Calculated properties

crystal; method; fractional contribution of intermode tunnelling to κ_ph at T = 300 K from the phonon Boltzmann equation in r2SCAN [%]; max/min LTC anisotropy at 300 K (DFT-r2SCAN + BTE); lowest directional κ_L at 300 K (r2SCAN, phonon BTE) [W/mK]; mean ratio of phonon line width to phonon frequency at 300 K (DFT-BTE, r2SCAN) [%]; isotropic average of the lattice thermal conductivity tensor at 300 K (Boltzmann transport, r2SCAN meta-GGA) [W/mK]; mean phonon thermal conductivity κ_ph at 300 K and 20 nm grain size calculated with the r2SCAN functional [W/mK]; measured
alumotantite (aluminum tantalate); Boltzmann equation in r2SCAN; 5.57; 2.01; 6.96; 1.23; 11.17; 4.62; AlTaO4 (C2/m): thermal conductivity 3.9 W/(m K) (polycrystal, 94.5% dense, 298 K, laser flash with DSC heat capacity)